Calculated properties

Formula & Space group & Theory & Isotropic shear modulus [GPa] & Aggregate Young's modulus [GPa] & Effective isotropic Poisson ratio & Second-order elastic constant C11 [GPa] & Second-order elastic constant C12 [GPa] & Second-order elastic constant C13 [GPa] & expt. \\
\hline
Ti3SiC2 & P6_3/mmc & rVV10 & 135 & 324 & 0.198 & 351 & 85.1 & 98.9 & shear modulus 143.8 GPa (polycrystal, 298 K, resonant ultrasound spectroscopy), Young's modulus 339 GPa (polycrystal), Poisson's ratio 0.2 \\